Simulation summary

## titanium monosulfide (P4/nmm)
DFT-PBE results
density of states within about 0.2 eV of the Fermi level: 0.863 states/eV per atom
mean Fermi velocity: 3.533 10⁵ m/s

## TiNbTaAl₅ (P4/mmm)
DFT-PBEsol results
resistivity at 300 K: 18.1 μΩ cm

## zinc blende aluminum arsenide, uniaxial ε_[111] = +1%, ε⊥ = 0
GFN1-xTB (tight binding) results
energy relative to the unstrained cell: 0.772 meV/atom
uniaxial stress, positive in tension: 1.142 GPa

## rhombohedral antimony (R-3m), under biaxial strain of -1% in the (0001) plane
DFT-PBEsol results
lowest optical phonon at the zone centre (negative if imaginary): 98.69 cm⁻¹

## molybdenum phosphide (P-6m2), under biaxial strain of +4.5% in the (10-10) plane
vdW-DF results
volume: 16.1 Å³ per atom
experiment: unstrained MoP (P-6m2): volume = 14.35 Å³/atom (diffraction)

## Li₃In₂ (R-3m)
DFT-PBEsol results
volume: 18.4 Å³ per atom
experiment: volume = 19.18 Å³/atom (diffraction)

## rock salt lanthanum antimonide (Fm-3m), under biaxial strain of -1% in the (001) plane
PET-OMat-S (machine-learned potential) results
energy relative to the unstrained cell: 2.945 meV/atom
mean in-plane stress, positive in tension: -1.392 GPa

## YC6 (Pm-3m)
PET-OMat-S (machine-learned potential) results
energy of formation: 1.93 eV per atom

## VFeP (F-43m)
PET-OMat-S (machine-learned potential) results
bulk modulus: 205 GPa

## CsK₃F₄ (Pm-3m)
PET-OMAD-S (machine-learned potential) results
bulk modulus: 28 GPa

## MoAlB MAB phase
DFT-PBEsol results
bulk modulus: 221 GPa
experiment: bulk modulus = 232.9 GPa (layered orthorhombic MoAlB, ceramic, 300 K, resonant ultrasound spectroscopy)

## NbWSi4 (P4/mmm)
PET-OMAD-S (machine-learned potential) results
energy of formation: -0.51 eV per atom

## bismuth oxysulfide (P-3m1)
PET-OMAD-S (machine-learned potential) results
elastic constant C44: 57.41 GPa
Poisson's ratio (Hill average): 0.324
longitudinal speed of sound in a polycrystal: 4.214 km/s
transverse speed of sound in a polycrystal: 2.153 km/s
elastic Debye temperature: 273.3 K

## brucite-type H₂CdO₂, under biaxial strain of -1.6% in the (0001) plane
PBE+D3(BJ) results
hole mass (harmonic mean over directions): 1.155 m_e
shear modulus (Hill average): 23.02 GPa
Young's modulus (Hill average): 60.08 GPa
elastic constant C11: 112.4 GPa
elastic constant C12: 58.45 GPa

## LiAl3 (Pm-3m), on the lattice of RhAl3
WC results
density of states within about 0.2 eV of the Fermi level: 0.296 states/eV per atom
mean Fermi velocity: 11.84 10⁵ m/s

## zinc-blende BeSe (F-43m), -2.25% biaxial strain in the (001) plane
DFT-PBE results
mean electron mass: 0.35 electron masses

## rutile iridium oxide, under biaxial strain of -1.5% in the (100) plane
DFT-PBEsol results
resistivity at 300 K: 8.2 μΩ cm
experiment: unstrained IrO2 (P42/mnm): resistivity = 50 μΩ cm (300 K)

## Sc₂ZnCd (Fm-3m)
PET-OMAD-S (machine-learned potential) results
energy of formation: -0.34 eV per atom

## cubic boron arsenide
DFT-PBEsol results
bulk modulus: 141 GPa
experiment: bulk modulus = 148 GPa (cubic)

## TaNbMo2 (Fm-3m)
DFT-PBEsol results
volume: 16.3 Å³ per atom

## LiIrGa2 (Fm-3m)
BLYP results
energy of formation: -0.45 eV per atom

## KAs₄O₆Cl (P6/mmm)
MS2 results
hole mass (harmonic mean over directions): 1.376 m_e

## Al₃P₂Sb (P3m1)
DFT-PBEsol results
shear modulus (Hill average): 37.20 GPa
Young's modulus (Hill average): 95.07 GPa
elastic constant C11: 126.0 GPa
elastic constant C12: 45.33 GPa
elastic constant C13: 39.18 GPa
elastic constant C33: 143.0 GPa

## CaIrSi₃ (I4mm)
DFT-PBE results
volume: 17.6 Å³ per atom

## Ni₂Ga₃ (P-3m1), under biaxial strain of +1% in the (0001) plane
DFT (r2SCAN) results
theoretical band gap: 0.00 eV

## B₂NP (P-4m2)
PET-MAD-S 1.6 (machine-learned potential) results
remark: without LO-TO splitting
top optical phonon: 932 cm⁻¹

## LaZn (Pm-3m), under biaxial strain of -1% in the (110) plane
DFT-PBEsol results
remark: without LO-TO splitting
top optical phonon: 130 cm⁻¹

## CsCl-type ScAu
PET-OMAD-S (machine-learned potential) results
longitudinal speed of sound in a polycrystal: 3.883 km/s
transverse speed of sound in a polycrystal: 1.919 km/s
elastic Debye temperature: 240.9 K

## CdHgS2 (P-4m2)
DFT-PBEsol results
volume: 25.2 Å³ per atom

## BGaP₂ (P-4m2)
DFT (LDA) results
remark: doubtful: the gap is so narrow that the bands may be inverted
mean electron mass: 0.25 electron masses

## In₄Sb₃As (P-43m)
PBE+D3(BJ) results
volume: 33.7 Å³ per atom

## famatinite-type InGa₃P₄ (I-42m)
DFT (LDA) results
hole mass (harmonic mean over directions): 0.198 m_e